Fe6PtNi (space group P4/mmm) / MACE-MPA-0 (machine-learned potential) / elastic constant C44: 122.0 GPa / Poisson's ratio (Hill average): 0.355 / longitudinal speed of sound in a polycrystal: 5.385 km/s / transverse speed of sound in a polycrystal: 2.552 km/s / elastic Debye temperature: 368.7 K
Zn3InScO6 (space group #160) / MACE-MPA-0+D3(BJ) (machine-learned potential) / elastic constant C44: 42.26 GPa / Poisson's ratio (Hill average): 0.354 / longitudinal speed of sound in a polycrystal: 6.084 km/s / transverse speed of sound in a polycrystal: 2.893 km/s / elastic Debye temperature: 414.9 K
Rh / GGA-PBE / elastic constant C44: 188.1 GPa [measured: C44 184.1 GPa (single crystal, 300 K)]
ordered AlP0.5As0.5 (space group #160) / MACE-MPA-0 (machine-learned potential) / elastic constant C44: 34.75 GPa / Poisson's ratio (Hill average): 0.312 / Vickers hardness (empirical estimate): 5.892 GPa / longitudinal speed of sound in a polycrystal: 6.874 km/s / transverse speed of sound in a polycrystal: 3.591 km/s / elastic Debye temperature: 427.3 K
InAl2As3 (space group #119) / PET-OMAD-S (machine-learned potential) / elastic constant C44: 39.86 GPa / Poisson's ratio (Hill average): 0.291 / Vickers hardness (empirical estimate): 4.580 GPa / longitudinal speed of sound in a polycrystal: 4.819 km/s / transverse speed of sound in a polycrystal: 2.615 km/s / elastic Debye temperature: 298.8 K
In2NAs (space group #115) / SevenNet-l3i5 (machine-learned potential) / elastic constant C44: 27.15 GPa / Poisson's ratio (Hill average): 0.374 / Vickers hardness (empirical estimate): 3.103 GPa / longitudinal speed of sound in a polycrystal: 4.072 km/s / transverse speed of sound in a polycrystal: 1.829 km/s / elastic Debye temperature: 220.8 K
Co3Pt3PdZn (space group #99) / MACE-MPA-0 (machine-learned potential) / elastic constant C44: 114.2 GPa
Sr2MnAlO6 (space group P4/mmm) / SevenNet-l3i5 (machine-learned potential) / elastic constant C44: 82.15 GPa
Mn3Co3Ga2 (space group #166) / MACE-MPA-0 (machine-learned potential) / elastic constant C44: 46.37 GPa
La2AsO2 (space group I4/mmm) / MACE-MPA-0 (machine-learned potential) / elastic constant C44: 28.69 GPa / Poisson's ratio (Hill average): 0.332 / longitudinal speed of sound in a polycrystal: 4.824 km/s / transverse speed of sound in a polycrystal: 2.419 km/s / elastic Debye temperature: 294.7 K
Cd2WGeO6 (space group #146) / PET-OMat-S (machine-learned potential) / elastic constant C44: 29.52 GPa
Fe4PtNi3 (space group #139) / PET-OMat-S (machine-learned potential) / elastic constant C44: 124.6 GPa